Cl2 F5 K3 Ni2 (space group I4/mmm) / r2SCAN+U / density 3.38 g/cm³ / energy above competing phases 16 meV/atom
CsUSbO6 (space group Imma) / GGA-PBEsol / rise of pressure for each kelvin at fixed volume and 300 K by PBEsol 1.29 MPa/K
Ta11W3Pt2S2 (space group P4mm) / r2SCAN+rVV10 / volume 16.9 Å³ per atom
barium neodymium niobate (space group I4/m), no spin / GGA-PBE / volume 16.1 Å³ per atom; vs experiment: Ba2NdNbO6 (C2/m): volume = 15.69 Å³/atom (diffraction)
MgPtAu4 (space group Amm2) / r²SCAN / magnetic moment 0.00 μB per atom
TlBr (space group I41md) / vdW-DF-cx / magnetic moment 0.00 μB per atom
Mn7 O12 Si1 (space group P42/nmc) / r2SCAN+U / density 4.78 g/cm³ / energy above competing phases 21 meV/atom; vs experiment: Mn7 O12 Si1 (braunite, I41/acd): density = 4.8 g/cm³
Cs2MnCl4 (space group I4/mmm) / GGA-PBE / calculated band gap 2.46 eV
Pt1 Sn1 Y1 (space group Imm2) / r²SCAN / density 10.11 g/cm³ / energy above competing phases 85 meV/atom / cohesive energy 5.45 eV/atom / states at Fermi level 0.57 per eV per atom
F7 La1 Sn1 (space group Pmmn) / r2SCAN+rVV10 / volume 13.7 Å³ per atom
Ag2 Ba1 Te2 (space group I4/mmm) / r²SCAN / formation energy -0.89 eV per atom
Ac1 Co1 O3 (space group Imma) / r2SCAN+U / formation energy -2.55 eV per atom